Simulation summary

- MnBiVO5 (P-1): PBE+U unit-cell edge length a 5.477 Å, b-axis length 7.057 Å, unit-cell parameter c 7.134 Å [expt.: a = 6.912, b = 6.991, c = 5.354 Å (X-ray diffraction, on the paper's own axes)]
- fluoroperovskite CsCaF3: PBEsol unit-cell edge length a 4.496 Å, mass per unit volume 4.201 g cm⁻³, mean nearest-neighbour distance 2.434 Å [expt.: a = 4.522 Å (perovskite, cubic or pseudocubic cell)]
- Bi2S2ICl (Pmn2_1): r2SCAN+D3(BJ) unit-cell edge length a 4.089 Å, b-axis length 8.469 Å, unit-cell parameter c 9.819 Å, mass per unit volume 6.294 g cm⁻³, mean nearest-neighbour distance 2.747 Å
- AlCu2InO4 (P-3m1), (0001) in-plane biaxial strain of -0.8%: PBEsol unit-cell edge length a 3.043 Å, unit-cell parameter c 11.62 Å, mass per unit volume 5.929 g cm⁻³, mean nearest-neighbour distance 1.901 Å, shortest Cu–X distance (X in the first shell) 1.848 Å, longest Cu–X distance (X = first-shell neighbor) 1.856 Å
- ScIn2GaN4 (Cm), (001) in-plane biaxial strain of -1.5%: PBEsol unit-cell edge length a 12.33 Å, b-axis length 3.377 Å, unit-cell parameter c 5.981 Å, mass per unit volume 5.992 g cm⁻³, mean nearest-neighbour distance 2.026 Å, shortest Sc–X distance (X in the first shell) 2.042 Å
- Dy3Mn6Al2 (I-42m): PBE unit-cell edge length a 9.198 Å, unit-cell parameter c 9.248 Å
- Ba5Mg4Eu4 (I4/m): PBE+U unit-cell edge length a 14.45 Å, unit-cell parameter c 5.806 Å
- K3TaNb2O9 (Cm): PBEsol unit-cell edge length a 5.664 Å, b-axis length 5.656 Å, unit-cell parameter c 11.96 Å, mass per unit volume 5.442 g cm⁻³, mean nearest-neighbour distance 2.091 Å, ∠(a, c) of the conventional cell 90.06 deg
- Hf2ZrFe6Ni3 (R-3m): PBE unit-cell edge length a 5.301 Å, unit-cell parameter c 19.93 Å
- WMoSe2Te2 (Imm2), +3% uniaxial strain parallel to [001]: PBE+D3(BJ) unit-cell edge length a 3.373 Å, b-axis length 26.60 Å, unit-cell parameter c 6.018 Å, mass per unit volume 8.524 g cm⁻³, mean nearest-neighbour distance 2.600 Å, shortest W–X distance (X in the first shell) 2.544 Å
- NaTaN2 (R-3m): PBEsol unit-cell edge length a 3.111 Å, unit-cell parameter c 16.92 Å, mass per unit volume 8.146 g cm⁻³, mean nearest-neighbour distance 2.200 Å, shortest Ta–X distance (X in the first shell) 2.102 Å, longest Ta–X distance (X = first-shell neighbor) 2.102 Å [expt.: a = 3.139, c = 16.925 Å]
- AlB7N8 (Cmm2): PBE+D3(BJ) unit-cell edge length a 5.187 Å, b-axis length 12.94 Å, unit-cell parameter c 4.479 Å, mass per unit volume 2.372 g cm⁻³, mean nearest-neighbour distance 1.471 Å, shortest Al–X distance (X in the first shell) 1.688 Å